First-principles data

1. TlNiF3 in Pm-3m, cell parameters taken from TlPdF3: DFT-PBEsol Voigt–Reuss–Hill shear modulus 22.78 GPa, E_VRH 58.27 GPa, elastic constant C11 67.22 GPa, elastic constant C12 32.22 GPa, elastic constant C44 27.18 GPa, largest single-site spin moment (m_max) 1.732 Bohr magnetons
2. HfPo in F-43m: DFT-PBEsol atomic volume 35.4 Å³ per atom; vs lab value: HfPo (P63/mmc): volume = 23.95 Å³/atom (diffraction)
3. In3NAsSb in Cm, Cm ordering, 56% unlike pairs: DFT-PBEsol ΔE relative to the Cm ordered structure (33% unlike pairs) -49.34 meV atom⁻¹
4. LiLa2FeO6 in R-3, -1% (11-20) biaxial strain: DFT-PBEsol (remark: not the ground state; doubtful) hole conductivity effective mass (directional harmonic mean) 1.183 mₑ
5. Ag3Sn in P63/mmc: HSE12s DOS within ~0.2 eV of EF 0.180 states/eV per atom
6. V2MoNi in P4/mmm, at 1.5 GPa: DFT-HSE06 (remark: doubtful) Fermi velocity averaged over the Fermi surface 2.844 10⁵ m/s
7. Al2CF2 in R-3m: GW (G0W0 from r²SCAN) calculated bandgap 3.11 eV
8. In4Sb3Se in Cmmm: DFT-PBEsol formation energy -0.11 eV per atom
9. InAsO4 in P2_1/c: SevenNet-l3i5 (machine-learned potential) Voigt–Reuss–Hill shear modulus 89.36 GPa, E_VRH 226.8 GPa, νH 0.269, speed of sound (longitudinal, polycrystalline) 6.737 km/s, aggregate shear-wave velocity VS 3.786 km/s, θD from the mean sound velocity 559.5 K
10. Ti2MoGe6 in C222: DFT-r2SCAN atomic volume 15.5 Å³ per atom
11. Y2O2Te in I4/mmm: DD-PBE0 calculated minimum direct band gap 3.200 eV
12. As2S3 in P21/m, on the lattice of Sb2S3: SOGGA11 hole conductivity effective mass (directional harmonic mean) 0.359 mₑ, median energy of optical excitations 1.800 eV
13. SrBi2TiO6 in R3: BEEF-vdW conduction-band effective mass 1.94 mₑ
14. MgLi2SiSe4 in I-42m: DFT-PBEsol atomic volume 23.3 Å³ per atom
15. CrAu2 in Pnma: MACE-MPA-0 (machine-learned potential) (remark: not the ground state) lowest zone-centre optic mode frequency (negative when imaginary) 46.52 cm⁻¹
16. Co3PdNi2 in P3m1: MACE-MPA-0 (machine-learned potential) incompressibility 197 GPa
17. Ga2Al4P3As3 in Pm, -0.5% (001) biaxial strain: DFT-r2SCAN atomic volume 21.4 Å³ per atom
18. Rh3Al in Pmmn: DFT-r2SCAN formation energy -0.49 eV per atom
19. InAl3As3P in Amm2: SevenNet-l3i5 (machine-learned potential) atomic volume 24.1 Å³ per atom
20. BaFe2Si in P63/mmc: DFT (LDA) (remark: doubtful: it includes the strain energy of another functional's geometry) formation energy -0.21 eV per atom
21. BaAl4 in I4/mmm, -1.5% biaxial strain in the (001) plane: SCAN DOS within ~0.2 eV of EF 0.232 states/eV per atom, E_strain 3.625 meV atom⁻¹, average in-plane stress (σxx + σyy)/2 (tensile > 0) -1.647 GPa
22. C8H18As2O4 in C2/m: r²SCAN+D3(BJ) (remark: doubtful) hole conductivity effective mass (directional harmonic mean) 4.103 mₑ
23. Fe4IrPd3 in P4/mmm: DFT-r2SCAN magnetization M 1.81 μ_B/atom
24. CS2 in P4_2/mnm, at 1.5 GPa: r²SCAN+D3(BJ) unit-cell parameter a 4.943 angstrom, c 5.630 angstrom, density 1.838 g/cc, mean NN distance 1.548 angstrom, minimum C–neighbor distance d_min 1.548 angstrom; vs lab value: CS2 (phase not stated) at ambient pressure: density = 1.5539 g/cm³ (157.5 K)
25. Mg4IrPtAl2 in P-6m2, +1% (0001) biaxial strain: DFT-PBEsol (remark: doubtful) E_strain 2.681 meV atom⁻¹
26. C22H12N2O2S in P-1, at 1 GPa: DSH calculated minimum direct band gap 2.296 eV
27. SrHfTeO6 in P312: r²SCAN0 calculated bandgap 6.00 eV
28. vacancy-ordered double perovskite Cs2PtCl6 in Fm-3m, +1.6% uniaxial strain along [110]: WC (remark: doubtful) conduction-band effective mass 0.85 mₑ
29. Cs2PbZn2S4 in C2/m: r²SCAN-L atomic volume 27.7 Å³ per atom
30. Hf3Al5 in Pmmm: SevenNet-l3i5 (machine-learned potential) lowest zone-centre optic mode frequency (negative when imaginary) 81.76 cm⁻¹
31. Cs3NaTe4 in Immm: B1WC calculated minimum direct band gap 1.665 eV
32. Fe3SnSe2 in P6_3/mmc, cell parameters taken from Fe3SnTe2: r²SCAN+rVV10 magnetization M 1.30 μ_B/atom